DFT results

When 2H-niobium diselenide (P6_3/mmc) is calculated with r2SCAN+D3(BJ), the atomic volume is 22.3 Å3/atom. Experiment gives NbSe2 (P63/mmc) a volume of 21.44 Å³/atom (diffraction). We ran GGA-PBEsol on MgZnO2 (P3m1) (at 4 GPa) and found that its atomic volume is 11.5 Å3/atom. When Li3PS2Se2 (Fmm2) is calculated with r²SCAN, the atomic volume is 21.1 Å3/atom. We ran GGA-PBEsol on fcc lanthanum (Fm-3m) and found that its electronic DOS in a window of about ±0.2 eV centered on the Fermi energy is 1.805 states/eV per atom, its G_H is 18.60 GPa, its Hill-averaged Young's modulus is 45.60 GPa, its second-order elastic constant C11 is 44.41 GPa, its second-order elastic constant C12 is 19.39 GPa and its second-order elastic constant C44 is 24.27 GPa. When it is measured, the C11 is 34.5 GPa (fcc, single crystal, 298 K, metastable fcc phase), the C12 is 20.4 GPa (fcc, single crystal, 298 K, metastable fcc phase) and the C44 is 18 GPa (fcc). When La (P63/mmc) is measured, the Young's modulus is 39 GPa (polycrystal, 298 K, as-cast ingot with voids and Si impurity, tensile test). When La (α, P63/mmc) is measured, the shear modulus is 14.3 GPa (298 K). When P2PtSi3 (P1) is calculated with r²SCAN, the lattice parameter along the a axis is 4.867 Å, the b-axis length is 5.504 Å, the unit cell dimension c is 8.104 Å, the mass density is 5.508 g cm⁻³ and the average distance from each atom to its closest neighbor is 2.289 Å. We ran GGA-PBE on SnSi3 (C2/m) and found that its avg. NN distance at the Sn site (4 neighbors) is 2.642 Å. We ran GGA-PBE on Bi2OSi2 (I4/mmm) (P = 3 GPa) and found that its lattice parameter along the a axis is 5.265 Å, its unit cell dimension c is 10.31 Å, its mass density is 5.697 g cm⁻³, its average distance from each atom to its closest neighbor is 2.098 Å, its shortest O–neighbor distance in the first coordination shell is 1.631 Å and its longest O–X distance (X = first-shell neighbor) is 1.631 Å. We ran GGA-PBEsol on ordered Mg0.5Hg0.5S (P-4m2) (-1.2% biaxial strain parallel to (001)) and found that its strain energy per atom is 1.049 meV/atom and its average in-plane stress (σ_xx + σ_yy)/2 (tensile > 0) is -0.573 GPa. When Al6N3PAs2 (Cm) (-4.5% uniaxial strain along [001]) is calculated with GGA-PBEsol (remark: doubtful: the gap is so narrow that the bands may be crossed or inverted), the calculated bandgap energy is 0.04 eV. We ran EAM (force field) on Fe2Co2PtNi (P4mm) (+2.4% biaxial strain in the (001) plane) and found that its atomic volume is 11.6 Å3/atom. We ran r²SCAN on Al7Sn (P4/mmm) and found that its lowest optical phonon frequency at Γ (imaginary shown as negative) is 94.01 cm^-1. We ran r2SCAN+rVV10 on BaHfO7Ti2 (Imma) (P = 8 GPa) (remark: doubtful: the result may have an error that comes from the set-up or the analysis) and found that its hole effective mass (harmonic mean over directions) is 0.706 mₑ. When ordered Hf0.5Ti0.5O2 (I-4m2) (P = 5 GPa) is calculated with GGA-PBE (remark: doubtful), the lowest optical phonon frequency at Γ (imaginary shown as negative) is -99.45 cm^-1. We ran PET-OMat-S (machine-learned potential) on AgCo2Ni (I4/mmm) and found that its K_0 is 160 GPa. We ran PET-OMat-S (machine-learned potential) on LaO12Sb5 (R-3m) (+1% biaxial strain parallel to (0001)) and found that its strain energy per atom is 2.068 meV/atom and its average in-plane stress (σ_xx + σ_yy)/2 (tensile > 0) is 2.228 GPa. When Cl2CoP2Ti2 (Cm) is calculated with GGA-PBEsol, the electronic DOS in a window of about ±0.2 eV centered on the Fermi energy is 0.721 states/eV per atom. We ran HSE06@PBE on ordered Mg0.5Zn0.5Se0.25Te0.75 (Fmm2) (-1% [100] uniaxial strain) and found that its calculated minimum direct energy gap is 2.276 eV. When K6MnO4 (P6_3mc) (FM) is calculated with vdW-DF-C09 (remark: doubtful: it includes the strain energy of another functional's geometry), the formation energy is -1.45 eV per atom. When ordered In0.5Al0.5Sb (P3m1) (+2% [11-20] uniaxial strain) is calculated with PET-OMAD-S (machine-learned potential) (remark: without LO-TO splitting), the highest Γ-point phonon frequency is 296 cm^-1. When SrPt2BiP (I4mm) is calculated with r²SCAN, the formation energy is -0.66 eV per atom. When As2In3Sb (I-4m2) is calculated with GGA-PBEsol (remark: doubtful), the G_H is 22.52 GPa, the Hill-averaged Young's modulus is 58.84 GPa, the second-order elastic constant C11 is 83.48 GPa, the second-order elastic constant C12 is 28.83 GPa, the second-order elastic constant C13 is 39.94 GPa and the second-order elastic constant C33 is 71.23 GPa. We ran GGA-PBE on ordered MnHg0.5Cd0.5 (Fm-3m) and found that its atomic volume is 17.9 Å3/atom. We ran MACE-MPA-0 (machine-learned potential) on N3Nb2Ta (P-6m2) and found that its formation energy is -1.09 eV per atom. When L10 PtFe (P4/mmm) (at 3 GPa) is calculated with LDA (VWN), the net spin moment is 0.00 μ_B/atom. In the lab, PtFe (P4/mmm) at ambient pressure shows a net moment of 1.7 μB/atom. When Ge2NbNiSi2 (C2) (P = 10 GPa) is calculated with GGA-PBEsol, the atomic volume is 13.6 Å3/atom. We ran LDA on BrPV (P-6m2) (same cell size and shape as TaPBr) and found that its calculated bandgap energy is 0.00 eV. We ran GGA-PBE on stannite-type CZTS and found that its lattice parameter along the a axis is 5.464 Å, its unit cell dimension c is 10.96 Å, its mass density is 4.460 g cm⁻³, its average distance from each atom to its closest neighbor is 2.343 Å, its shortest Zn–neighbor distance in the first coordination shell is 2.376 Å and its longest Zn–X distance (X = first-shell neighbor) is 2.376 Å. In experiments on it, a = 5.433, c = 10.837 Å (powder X-ray diffraction) and the density is 4.567 g/cm³ (kesterite, powder, X-ray density, X-ray diffraction). We ran r2SCAN+rVV10 on 2H-WSe2 (P63/mmc) (+3.6% biaxial strain in the (0001) plane, other dimensions held) and found that its strain energy per atom is 37.45 meV/atom and its average in-plane stress (σ_xx + σ_yy)/2 (tensile > 0) is 7.585 GPa. We ran LDA on cubic sodium tungstate (+2.4% biaxial strain parallel to (001)) and found that its electron effective mass is 0.56 mₑ. We ran MACE-MPA-0 (machine-learned potential) on K2RhF6 (P-3m1) and found that its atomic volume is 16.0 Å3/atom. We ran GGA-PBEsol on GdFe2 (F-43m) and found that its net spin moment is 1.01 μ_B/atom. Experimentally, GdFe2 (Fd-3m) has a net moment of 1.31 μB/atom (at 5 K, by SQUID magnetometry, on a polycrystal). When BaCCd2Se (P3m1) (+2% biaxial strain parallel to (0001)) is calculated with GGA-PBE, the out-of-plane strain normal to (0001) is -1.387 %.